{"compound": "CsCl-type caesium auride", "system": "geometry optimized with r2SCAN", "observed": "optical gap 2.5 eV (strong excitonic absorption threshold, weaker absorption at lower energies, optical absorption)", "method": "PBEsol-1/2", "calculated energy band gap [eV]": 2.38}
{"compound": "RuIn3", "space_group": "P42/mnm", "system": "on the r2SCAN structure", "method": "mTASK", "calculated energy band gap [eV]": 0.50}
{"compound": "double perovskite Ca2InNbO6", "method": "PBE0", "remark": "of the electrons alone, at long wavelengths", "refraction index": 2.02, "Δn": 0.0207}
{"compound": "HoB2 (holmium diboride)", "space_group": "No. 191", "observed": "a = 3.281, c = 3.813 Å (AlB2 type, polycrystal, X-ray diffraction)", "method": "vdW-DF3-opt2", "unit-cell parameter a [Å]": 3.266, "c-axis lattice parameter [Å]": 3.815}
{"compound": "CuMnO2", "space_group": "C2/m", "method": "HSE06", "modulus of elasticity in shear (isotropic) [GPa]": 45.9, "isotropic Young's modulus [GPa]": 122, "isotropic Poisson's ratio": 0.331, "C11 [GPa]": 118, "C12 [GPa]": 53.3, "C13 [GPa]": 71.8}
{"compound": "Na2CdSnS4", "space_group": "No. 5", "system": "r2SCAN+rVV10 optimized structure", "method": "G0W0@HSE06", "calculated energy band gap [eV]": 3.82}
{"compound": "beta-brass (CuZn)", "space_group": "Pm-3m", "method": "r²SCAN", "crystal cohesive energy [eV/atom]": 2.78}
{"compound": "Tl4Ta2S11", "space_group": "No. 2", "method": "BEEF-vdW", "formation energy from the elements [eV/atom]": -0.61}
{"compound": "scheelite lutetium lithium fluoride", "observed": "a = 5.13, c = 10.55 Å", "method": "AM05", "unit-cell parameter a [Å]": 5.158, "c-axis lattice parameter [Å]": 10.542}
{"compound": "Ba3NiTa2O9 (barium nickel tantalate)", "space_group": "No. 164", "method": "PBEsol", "high-frequency dielectric constant": 5.58}
{"compound": "PrScO3", "space_group": "Pnma", "observed": "PrScO3 (Pnma): refractive index 2.2 (film, ellipsometry at 400 nm)", "method": "LDA", "remark": "of the electrons alone, at long wavelengths", "refraction index": 2.24, "Δn": 0.0578}
{"compound": "Tl4PbTe3", "space_group": "No. 140", "system": "r2SCAN+rVV10 optimized structure", "observed": "band gap 0.19 eV (tetragonal, single crystal, ellipsometry / UV-vis diffuse reflectance)", "method": "CAM-B3LYP", "calculated smallest direct gap [eV]": 2.50}
{"compound": "NH4Cl", "space_group": "P-43m", "method": "r2SCAN+D4", "C33 [GPa]": 48.8, "C44 [GPa]": 14.6, "C66 [GPa]": 14.6}
{"compound": "perovskite YTiO3", "space_group": "Pnma", "observed": "saturation moment per atom 0.168 μB (orthorhombic GdFeO3-type perovskite, single crystal, 5 K, SQUID magnetometry)", "method": "RPBE", "net magnetic moment μ [μ_B/atom]": 0.20}
{"compound": "galena (lead monosulfide)", "observed": "longitudinal speed of sound 3.649 km/s (295 K, Voigt-Reuss-Hill average of measured elastic constants), transverse speed of sound 2.05 km/s (from the shear modulus and density), Debye temperature 229 K (from elastic constants)", "method": "BLYP", "longitudinal sound speed [km/s]": 3.48, "shear-wave speed [km/s]": 2.01, "θ_Debye [K]": 214}
{"compound": "Ba2GdNbO6", "space_group": "I4/m", "method": "HSEsol", "net magnetic moment μ [μ_B/atom]": 0.70}
{"compound": "CoCO3 (cobaltous carbonate)", "space_group": "No. 167", "method": "revTPSS", "C33 [GPa]": 149, "C44 [GPa]": 53.1, "C66 [GPa]": 71.1}
{"compound": "BaSm2Ti4O12", "space_group": "No. 6", "method": "HSE06", "remark": "4f levels left out", "calculated smallest direct gap [eV]": 3.85}
{"compound": "alpha-dicobalt silicate", "observed": "a = 10.302, b = 6.003, c = 4.782 Å (diffraction, on the paper's own axes)", "method": "PBE", "unit-cell parameter a [Å]": 10.194, "unit-cell parameter b [Å]": 5.993, "c-axis lattice parameter [Å]": 4.853}
{"compound": "K3CdB5O10", "space_group": "No. 14", "method": "vdW-DF-cx", "unit-cell parameter a [Å]": 7.540, "unit-cell parameter b [Å]": 19.031, "c-axis lattice parameter [Å]": 8.364, "unit-cell angle β [deg]": 119.81}
{"compound": "hcp holmium", "observed": "a = 3.578, c = 5.618 Å (hcp, 297 K)", "method": "revPBE+D3", "unit-cell parameter a [Å]": 3.548, "c-axis lattice parameter [Å]": 5.516}
{"compound": "MoF5 (molybdenum(V) fluoride)", "space_group": "No. 12", "method": "BLYP", "remark": "it relaxed far from the starting structure", "net magnetic moment μ [μ_B/atom]": 0.00}
{"compound": "1T-titanium disulphide", "observed": "volume 18.96 Å³/atom (diffraction)", "method": "rev-vdW-DF2", "atomic volume [Å3/atom]": 18.8}
{"compound": "K3Ta2AsS11", "space_group": "No. 9", "observed": "volume 24.22 Å³/atom (100 K, diffraction)", "method": "optB86b-vdW", "atomic volume [Å3/atom]": 24.2}
{"compound": "Cs (caesium)", "space_group": "No. 229", "observed": "volume 111.66 Å³/atom (78 K, diffraction)", "method": "vdW-DF-cx", "atomic volume [Å3/atom]": 109.8}
{"compound": "sursassite Mn2Al3Si3O11(OH)3", "method": "r2SCAN+D4", "bulk modulus K [GPa]": 148}
{"compound": "Sr2ZnSn2OS6", "space_group": "No. 113", "system": "geometry optimized with r2SCAN", "observed": "band gap 3.52 eV", "method": "TASK", "calculated smallest direct gap [eV]": 3.22}
{"compound": "rock-salt PbSe", "space_group": "Fm-3m", "observed": "zone-centre LO phonon 133 cm⁻¹ (NaCl type, 300 K)", "method": "revPBE+D3", "ω_max(Γ) with LO-TO splitting [1/cm]": 142, "ωLO(Γ) [1/cm]": 142}
{"compound": "1T-PtS2", "space_group": "P-3m1", "observed": "volume 18.26 Å³/atom (diffraction)", "method": "r²SCAN", "atomic volume [Å3/atom]": 20.4}
{"compound": "millerite (nickel sulphide)", "space_group": "No. 160", "observed": "NiS (nickel arsenide structure, P63/mmc): ordered moment 1.7 μB (for Ni, low-temperature antiferromagnetic phase)", "method": "BEEF-vdW", "m_spin(Ni) [Bohr magnetons]": 0.00}
{"compound": "Ba3InS4Cl", "space_group": "I4/mcm", "method": "r2SCAN+rVV10", "formation energy from the elements [eV/atom]": -2.14}
{"compound": "SrSn2Se4", "space_group": "No. 43", "system": "r2SCAN+rVV10 optimized structure", "method": "HSE06 with spin-orbit coupling", "remark": "it relaxed far from the starting structure", "calculated energy band gap [eV]": 1.87}